Computed values

crystal & space group & system & measured & functional & remark & calculated smallest direct gap [eV] \\
\hline
rhombohedral ordered Ge$_{1.5}$Si$_{1.5}$N$_{4}$ & R3, no. 146 & - & - & PBEsol & doubtful & 2.999 \\
monoclinic HfF$_{2}$I$_{2}$ & P2/m, no. 10 & fixed HfF$_{2}$Br$_{2}$ cell & - & PBE+D3(BJ) & - & 1.574 \\
rhombohedral LiNbBr$_{6}$ & R$\bar{3}$, no. 148 & - & - & revTPSS & - & 1.401 \\
rhombohedral ordered AlAs$_{0.5}$Sb$_{0.5}$ & R3m, no. 160 & - & - & PBE & - & 0.408 \\
hexagonal MgY$_{2}$Te$_{4}$ & P$\bar{6}$m2, no. 187 & under biaxial strain of +1% in the (0001) plane & - & revPBE & - & 1.259 \\
trigonal Al$_{2}$BAs$_{3}$ & P3m1, no. 156 & - & - & HSE06 & - & 1.016 \\
orthorhombic ordered WS$_{1.5}$Se$_{0.5}$ & Pmm2, no. 25 & - & - & GFN1-xTB (tight binding) & doubtful: it relaxed to a cell whose proportions differ from the given one's by over 8% & 1.653 \\
CuPt-ordered InP$_{0.5}$As$_{0.5}$ & - & under uniaxial strain of +0.5% in the [0001] direction & - & r2SCAN & - & 0.442 \\
SnSiO4 & Cmmm & - & - & HSE06@PBE & - & 4.320 \\
W3MoS3Se5 & P3m1 & -1% uniaxial strain along [11-20] & - & GFN1-xTB (tight binding) & - & 0.910 \\
zinc-blende CdSe & F-43m & - & band gap 1.7 eV (zincblende, 300 K) & GW (G₀W₀@PBE) & - & 1.351 \\
cubic SrTiO$_{3}$ & - & - & smallest direct gap 3.85 eV (spectroscopic ellipsometry at room temperature) & TASK & - & 3.052 \\
trigonal ordered In$_{0.25}$Ga$_{0.75}$S & P3m1, no. 156 & - & - & LDA & - & 1.096 \\
InGa4YN6 & Cm & - & - & HSE06@PBE & - & 2.365 \\
cubic perovskite CaHfO$_{3}$ & Pm$\bar{3}$m, no. 221 & under 3 GPa pressure & - & HSE06@PBE & - & 5.947 \\
cubic NaAg$_{3}$Li$_{4}$S$_{4}$ & P$\bar{4}$3m, no. 215 & - & - & SCAN & - & 1.462 \\